Calculated properties

When Se<sub>2</sub>Sn [Ibam, No. 72] is calculated with r2SCAN+rVV10, the V/N is 33 Å³ per atom. Experiment gives Se2Sn (P-3m1) a volume of 25.73 Å³/atom (diffraction).
We ran r²SCAN on Sc6Ni5Zn [Cmmm] and found that its V/N is 16 Å³ per atom.
When Cd<sub>2</sub>O<sub>4</sub>Pt [Pbam, No. 55] is calculated with r²SCAN, the V/N is 12 Å³ per atom.
When AgAl [R-3m, No. 166] is calculated with r²SCAN, the V/N is 17 Å³ per atom. When it is measured, the volume is 17.18 Å³/atom (diffraction).
When Ag<sub>2</sub>Ba<sub>3</sub>Sb<sub>4</sub>Zn<sub>2</sub> [P-3m1, No. 164] is calculated with r2SCAN+rVV10, the V/N is 30 Å³ per atom.
We ran r²SCAN on Ba<sub>3</sub>Ni<sub>2</sub>P<sub>4</sub> [C2/m, No. 12] and found that its V/N is 24 Å³ per atom.
We ran r²SCAN on VNiAl2 [P4/mmm] and found that its V/N is 13 Å³ per atom.
When Au<sub>2</sub>PdSr<sub>5</sub> [I4/mcm, No. 140] is calculated with r²SCAN, the V/N is 33 Å³ per atom.
We ran r²SCAN on Pt<sub>2</sub>Rh<sub>2</sub>Ru [Immm, No. 71] and found that its V/N is 14 Å³ per atom.
We ran r2SCAN+rVV10 on CdCl<sub>6</sub> [P-1, No. 2] and found that its V/N is 26 Å³ per atom.
We ran r²SCAN on SrCaGa2Si2 [P63/mmc] and found that its V/N is 23 Å³ per atom.
We ran r²SCAN on Cr<sub>3</sub>FeP<sub>4</sub> [Pm, No. 6] and found that its V/N is 13 Å³ per atom.
We ran r2SCAN+rVV10 on Ga3ZrI7 [Cm] and found that its V/N is 38 Å³ per atom.
When HoLu2N3 [P-3m1] is calculated with r²SCAN, the V/N is 14 Å³ per atom.
When Y5Rh2Ga [I4/mcm] is calculated with r²SCAN, the V/N is 24 Å³ per atom.
We ran r2SCAN+U+rVV10 on Cl<sub>4</sub>FeI<sub>3</sub> [Imm2, No. 44] and found that its V/N is 36 Å³ per atom.